Calculated properties

PbS (P63/m)
functional: GGA-PBE
computed least direct gap: 1.46 eV
experiment: PbS (rocksalt, Fm-3m): smallest direct gap 0.41 eV (300 K)

PbO3H3 (P3)
functional: r²SCAN+rVV10
computed least direct gap: 2.03 eV

RhReSrSi2 (P4/nmm)
functional: r²SCAN
bulk modulus: 94 GPa

Rb2RhInH6 (Fm-3m)
functional: r²SCANh
formation energy: -0.26 eV/atom

Rb3I2 (R-3m)
functional: optB86b-vdW
net magnetic moment: 0.00 μB/atom

Be3Mo (R-3m)
functional: r²SCAN
volume: 9.6 Å³/atom

B19 IrW
functional: r²SCAN
net magnetic moment: 0.00 μB/atom

Mg3LuTlS5 (P21/m)
functional: r²SCAN+rVV10
shear modulus: 40 GPa
Young's modulus: 99 GPa

LuHf2TaO8 (P1)
functional: r²SCAN
formation energy: -3.62 eV/atom

Fe2OBr4 (P-1)
functional: r²SCAN+U+rVV10
net magnetic moment: 0.00 μB/atom

Pb2PdBaLi (P4/nmm)
functional: r²SCAN
volume: 27.3 Å³/atom

LaSCl (P21/c)
functional: GGA-PBE
volume: 29.2 Å³/atom
experiment: LaSCl (Pbcm): volume 28.01 Å³/atom (diffraction)

BaF2 (P63/mmc)
functional: GGA-PBE
density: 5.49 g/cm³
energy above competing phases: 137 meV/atom
cohesive energy: 5.16 eV/atom
experiment: BaF2 (fluorite, Fm-3m): density 4.89 g/cm³ (single crystal), cohesive energy 5.29 eV per atom

VAgK2S4 (Fddd)
functional: r²SCAN+rVV10
density: 2.94 g/cm³
energy above competing phases: 43 meV/atom
cohesive energy: 3.84 eV/atom

GaInMgTe4 (P3m1)
functional: HSEsol
volume: 32.0 Å³/atom

EuLiSb (P-6m2)
functional: r²SCAN+rVV10
net magnetic moment: 2.33 μB/atom

BaCdSb (Cmc21)
functional: r²SCAN
volume: 34.3 Å³/atom

PtPbF6 (R-3m)
functional: r²SCAN, under hydrostatic pressure
bulk modulus under hydrostatic pressure: 67 GPa

LaMnON (Pmmn)
functional: r²SCAN
volume: 15.7 Å³/atom

Be11Si2B6 (C222)
functional: GGA-PBE
bulk modulus: 158 GPa

In2Ti3TeO12 (Cmm2)
functional: r²SCAN
shear modulus: 91 GPa
Young's modulus: 238 GPa

V2UO6 (P-1)
functional: r²SCAN+U
computed band gap: 0.24 eV

K5Tl3Gd2O10 (R-3m)
functional: r²SCAN
density: 6.62 g/cm³
energy above competing phases: 2 meV/atom
cohesive energy: 4.22 eV/atom

double perovskite AgCs2SbCl6 (Fm-3m)
functional: GGA-PBE
density: 3.69 g/cm³
energy above competing phases: -1 meV/atom
cohesive energy: 2.86 eV/atom

Pb2OsC4N4 (I4/mmm)
functional: r²SCAN
net magnetic moment: 0.00 μB/atom

CsTlPdF6 (F-43m)
functional: r²SCAN
density: 5.61 g/cm³
energy above competing phases: 66 meV/atom
cohesive energy: 3.38 eV/atom

Na3SbS4 (I-42m)
functional: r²SCAN
formation energy: -0.91 eV/atom

FeLu2Li2O5 (P21/m)
functional: r²SCAN
volume: 11.1 Å³/atom

Zr3Ti2Ga3 (P63/mcm)
functional: GGA-PBE
net magnetic moment: 0.00 μB/atom

Tc2LaKO6 (Pmma)
functional: r²SCAN
volume: 12.4 Å³/atom

KMoReO6 (F-43m)
functional: r²SCAN
volume: 12.5 Å³/atom

Sr2PI (R-3m)
functional: r²SCAN+rVV10
volume: 34.1 Å³/atom